DFT results

We ran PBE on Sr2OS in R-3m (remark: without LO-TO splitting) and found that its highest zone-center phonon is 313 cm⁻¹.

When Ge3Si5 in P3m1 (-0.5% isotropic strain within the (0001) plane) is calculated with GFN1-xTB (tight binding) (remark: without LO-TO splitting), the highest zone-center phonon is 445 cm⁻¹.

We ran PET-MAD-S 1.6 (machine-learned potential) on TaNbSb2 in Imm2 (remark: without LO-TO splitting) and found that its highest zone-center phonon is 238 cm⁻¹.

We ran PET-MAD-S 1.6+D3(BJ) (machine-learned potential) on tin(IV) oxide (SnO2) in P6222 (remark: without LO-TO splitting) and found that its highest zone-center phonon is 924 cm⁻¹. Experiment gives SnO2 (rutile, P42/mnm) a highest zone-centre phonon of 777 cm⁻¹ (single crystal, B2g mode).

We ran PET-OMAD-S (machine-learned potential) on ScGa2AlN4 in P3m1 (remark: without LO-TO splitting) and found that its highest zone-center phonon is 737 cm⁻¹.

We ran PBEsol on fluorite ceric oxide (-0.5% isotropic strain within the (001) plane) (remark: without LO-TO splitting) and found that its highest zone-center phonon is 444 cm⁻¹. In the lab, unstrained CeO2 (cubic fluorite, Fm-3m) shows a highest zone-centre phonon of 464 cm⁻¹ (ceramic, 300 K, Raman scattering).

We ran PBEsol on WCu in P4/mmm (-2% biaxial strain in the (001) plane) (remark: without LO-TO splitting) and found that its highest zone-center phonon is 245 cm⁻¹.

When W2O3Se3 in Cmmm is calculated with PET-OMAD-S (machine-learned potential) (remark: without LO-TO splitting), the highest zone-center phonon is 709 cm⁻¹.

When HfZrC2 in P4/mmm (uniaxial strain ε = -1.2% along [001]) is calculated with PBEsol (remark: without LO-TO splitting), the highest zone-center phonon is 585 cm⁻¹.

When GaSc4N5 in R3m is calculated with PET-OMat-S (machine-learned potential) (remark: without LO-TO splitting), the highest zone-center phonon is 663 cm⁻¹.

We ran PBE on GeTi2O6 in C2 (remark: without LO-TO splitting) and found that its highest zone-center phonon is 927 cm⁻¹.

We ran PBEsol on ScInN2 in P4/mmm (uniaxial strain ε = -1.5% along [001]) (remark: without LO-TO splitting) and found that its highest zone-center phonon is 536 cm⁻¹.